Computed values

HfRuSi (space group P-6m2, hexagonal) was studied in hybrid DFT (HSE06), where its atomic volume equals 15.9 Å3/atom.

MnCoPt2 (space group P4/mmm, tetragonal) was studied in DFT-PBEsol (remark: not the ground state), where its atomic volume equals 13.3 Å3/atom.

Within DFT (r2SCAN), Ba6SnGeO2 (space group Pmma, orthorhombic) (2 + 2 superlattice) is found to have an atomic volume of 31.8 Å3/atom.

Experiment gives ZnAs2 (P21/c) a volume of 23.29 Å³/atom (diffraction). ZnAs2 (zinc diarsenide) (space group I4122, tetragonal) was studied in optB88-vdW, where its atomic volume equals 22.7 Å3/atom.

NbAu3Zn2 (space group P4/mmm, tetragonal) was studied in DFT (r2SCAN), where its atomic volume equals 16.3 Å3/atom.

CsScCdS3 (space group Cmcm, orthorhombic) was studied in DFT (r2SCAN), where its atomic volume equals 27.0 Å3/atom.

Sc2InS (space group P63/mmc) was studied in SevenNet-l3i5 (machine-learned potential), where its atomic volume equals 20.7 Å3/atom.

TlRbLi2TeSe (space group P4mm) (1 + 1 superlattice) was studied in DFT-PBEsol, where its atomic volume equals 27.2 Å3/atom.

Within DFT (r2SCAN), ZrTiGaC (space group Pm) (2 + 2 superlattice) is found to have an atomic volume of 15.3 Å3/atom.

Within DFT (r2SCAN), Sc6SiGeS4 (space group Pmmn, orthorhombic) (2 + 2 superlattice) is found to have an atomic volume of 18.8 Å3/atom.

Within DFT-PBEsol, Nb2Fe (space group I4/mcm) is found to have an atomic volume of 15.2 Å3/atom.

Within hybrid DFT (HSE06), ordered Al0.5In0.5Se (space group P4/mmm, tetragonal) (1 + 1 superlattice) is found to have an atomic volume of 22.7 Å3/atom.

Within DFT (r2SCAN), CdZn2Sb2 (space group P-3m1, trigonal) is found to have an atomic volume of 24.1 Å3/atom.

Within DFT-PBEsol, LaCuZn2Ge (space group Imm2, orthorhombic) is found to have an atomic volume of 18.2 Å3/atom.

In2S (indium(I) sulfide) (space group R-3m, rhombohedral) was studied in DFT (r2SCAN), where its atomic volume equals 25.2 Å3/atom.

Experiment gives TiN (Fm-3m) a volume of 9.49 Å³/atom (diffraction). Within PET-OMat-S (machine-learned potential), rock-salt titanium nitride (space group Fm-3m, cubic) is found to have an atomic volume of 9.6 Å3/atom.

ordered Cd0.5Hg0.5Se (space group P4/mmm, tetragonal) (3 + 3 superlattice) was studied in DFT-PBEsol, where its atomic volume equals 22.7 Å3/atom.

Within MS0, Fe2PtPdSiGe (space group P4mm) (1 + 1 superlattice) is found to have an atomic volume of 13.3 Å3/atom.

Sr2Ca4SeTe5 (space group C2/m) was studied in DFT-PBEsol, where its atomic volume equals 31.7 Å3/atom.

Within DFT-PBEsol, K2CeI5Br (space group Cm) is found to have an atomic volume of 41.4 Å3/atom.

As measured, HgSe (F-43m) has a volume of 28.15 Å³/atom (diffraction). zinc-blende mercury selenide (space group F-43m, cubic) was studied in DFT (r2SCAN) (remark: doubtful), where its atomic volume equals 29.7 Å3/atom.

Within DFT (r2SCAN), Y2BiO2 (space group I4/mmm, tetragonal) is found to have an atomic volume of 20.2 Å3/atom.

Experimentally, Ti (Im-3m) has a volume of 17.68 Å³/atom (298 K, diffraction). bcc titanium was studied in PET-MAD-S 1.6 (machine-learned potential), where its atomic volume equals 17.3 Å3/atom.

Experiment gives TaS2 (P63/mmc) a volume of 19.18 Å³/atom (diffraction). 2H-tantalum disulfide (space group P63/mmc, hexagonal) was studied in HSE06+D3(BJ), where its atomic volume equals 18.0 Å3/atom.